SevenNet-0 (machine-learned potential) predicts that Au₂F₈LiNa (#12) (+2.4% biaxial strain in the (001) plane) has an average volume per atom of 15.5 A^3/atom.

r²SCANh gives AlBiCu₂OSe₃ (#1) an average volume per atom of 20.5 A^3/atom.

GFN1-xTB (tight binding) gives Ga₃InP₃Sb (#160) an average volume per atom of 24.5 A^3/atom.

GGA-PBEsol gives O₂SrZn (#166) (+2.4% biaxial strain in the (0001) plane) an average volume per atom of 19.1 A^3/atom. In the lab, unstrained O2SrZn (Pnma) shows a volume of 13.90 Å³/atom (diffraction).